Calculated properties

rhombohedral WTeO6 (R-3) (element: Te) was studied in r2SCAN, harmonic, where its RMS displacement of Te along one axis at 298 K (r2SCAN) equals 0.05 Å. trigonal Cs2PtAu (P-3m1) was studied in r2SCAN+rVV10, where its E_f equals -0.2 eV/atom. trigonal hafnium oxydifluoride (HfOF2) (P3121) was studied in r2SCAN, where its mass per unit volume equals 5.79 g/cm³, its energy above the convex hull of competing phases equals 49 meV atom⁻¹ and its E_coh equals 6.66 eV/atom. Within r2SCAN, orthorhombic LaCrC2 (Pnma) is found to have an E_f of -0.1 eV/atom. Within r2SCAN+rVV10, averaged at 300 K, TlSbS2 (C2/c) is found to have an average hole effective mass of 0.58 m₀. Sc3Ta2N6 (C2/m) was studied in PBEsol, where its resistivity of a square wire of width 8 nm at room temperature equals 67.6 μΩ-cm. Within r2SCAN+rVV10, Rb3Mg2H7 (I4/mmm) is found to have a V/N of 16 Å³/atom. Within optB86b-vdW, ZrBrCl2 (Cmcm) is found to have a calculated bandgap energy of 0.0 eV. Within r2SCAN, Pd4AuTl2Se2 (P4/mmm) is found to have a resistivity ρ at 300 K of 63 μΩ-cm. hexagonal palladium hydride (PdH) (P63mc) was studied in linear response in PBEsol, where its electron-phonon coupling parameter λel-ph equals 0.60. rhombohedral silver indium sulfide (AgInS2) (R-3m) was studied in r2SCAN, where its ion-clamped dielectric constant equals 9.45, its frequency of the lowest-lying optical mode equals 62 cm^-1, its frequency of the highest optical mode at the Γ point (LO–TO splitting included) equals 280 cm^-1 and its Ag vibrational wavenumber (in phase with its own images) equals 67 cm^-1. Within PBEsol, quasi-harmonic to first order, LuCuGe (P63mc) is found to have a PBEsol coefficient of linear thermal expansion (CLTE) at room temperature, averaged over the three axes of 13.4 ppm/K, a mean linear CTE (300–1000 K, PBEsol) of 13.8 ppm/K, a Grüneisen γ (PBEsol, 300 K) of 1.80 and a PBEsol thermal pressure coefficient at room temperature of 4.15 MPa/K. rhombohedral K2Pb2Se3 (R3) was studied in a learned potential, harmonic, on a structure that the potential relaxed and DFT didn't, where its lowest Γ-point optical phonon frequency from a machine-learned potential (negative if imaginary) equals 31 cm^-1, its highest zone-centre mode wavenumber from an ML force field neglecting LO/TO splitting equals 164 cm^-1, its lowest phonon frequency at cell-doubling wavevectors from a machine-learning potential (negative if imaginary) equals 19 cm^-1, its frequency of the most unstable phonon mode with a machine-learned interatomic potential (negative, or 0 if all modes are stable) equals 0 cm^-1, its highest phonon wavenumber calculated with a machine-learning force field equals 182 cm^-1 and its mean phonon frequency ⟨ω⟩ (MLIP) equals 99 cm^-1. Within r2SCAN+rVV10, C11b TaNi2 is found to have a mass per unit volume of 12.92 g/cm³, an energy above the convex hull of competing phases of 8 meV atom⁻¹, an E_coh of 6.37 eV/atom and a N(EF) of 0.39 per eV per atom. tetragonal Li2BaSiS4 (I-42m) (temperature: 300) was studied in r2SCAN, where its lattice thermal conductivity along the most conductive direction at room temperature (BTE, r2SCAN) equals 3.26 W m-1 K-1, its isotropic average of the lattice thermal conductivity tensor at room temperature without isotopic disorder (phonon Boltzmann equation, r2SCAN meta-GGA) equals 3.20 W m-1 K-1, its 4-phonon to total scattering rate ratio for heat-carrying modes (phonon BTE, r2SCAN, 300 K) equals 7 % and its phonon mean free path at which the normalized cumulative κL reaches 0.5 (BTE with r2SCAN, T = 300 K) equals 32.0 nm. Within r2SCAN, calcite-type indium borate (R-3c) (remark: without LO-TO splitting) is found to have a top zone-centre optical mode of 1239 cm^-1. Within PBE0, triclinic ScSiO2(PO4) (P1) is found to have a V/N of 15 Å³/atom. tetragonal HfNbTe (P4/nmm) (spin-unpolarized) was studied in vdW-DF3-opt2, where its E_f equals -0.5 eV/atom. CsTlTa2Se6 (P1) was studied in r2SCAN+rVV10, where its net magnetization equals 0.0 Bohr magnetons per atom. yellow-phase rubidium tin iodide (Pnma) was studied in HSE06, where its calculated bandgap energy equals 2.6 eV. Within HSE06, BaO (P4/nmm) is found to have a V/N of 21 Å³/atom. Within HSE06, Ba2TiO4 (Cmcm) is found to have a calculated bandgap energy of 3.5 eV. orthorhombic Rb2LiAsO4 (Cmc21) was studied in r2SCAN, where its net magnetization equals 0.0 Bohr magnetons per atom. monoclinic copper germanium sulfide was studied in r2SCAN (remark: without LO-TO splitting), where its top zone-centre optical mode equals 398 cm^-1. Within r2SCAN, tetragonal LaPt2BeSi (I4mm) is found to have a mass per unit volume of 10.75 g/cm³ and a N(EF) of 0.457 per eV per atom. Ag3PbSI3 (R3m) was studied in r2SCAN, where its mass per unit volume equals 6.15 g/cm³, its energy above the convex hull of competing phases equals 50 meV atom⁻¹ and its E_coh equals 2.62 eV/atom. Within r2SCAN+rVV10, trigonal KTlC4 (P-3m1) is found to have a V/N of 18 Å³/atom. Within r2SCAN, for one domain at 0 K, orthorhombic Ac3AlS6 (Cmc21) is found to have an abs(d33) of 0.2 pC/N. Ra8TiSn3O16 (Immm) (no spin) was studied in r2SCAN, where its calculated bandgap energy equals 3.3 eV. Sr2H2S3 (P-3m1) was studied in HSE06+D3, where its net magnetization equals 0.0 Bohr magnetons per atom. tetragonal Na2HgF2 (I4/mmm) was studied in r2SCAN+rVV10, where its V/N equals 16 Å³/atom. Within HSE06 with spin-orbit coupling, AgBiP2Se6 (P312) is found to have a conduction-band-edge spin splitting calculated with HSE06 of 482 meV, an Eg (HSE06+SOC) of 1.65 eV, a valence-band-edge spin splitting calculated with HSE06 of 120 meV, a HSE06 lowest direct band gap minus fundamental band gap, both including spin–orbit coupling of 0.05 eV and a valley splitting at the valence band maximum (HSE06) of 120 meV. Experiment gives AgBiP2Se6 (R-3) a band gap of 1.44 eV (single crystal, optical transmission).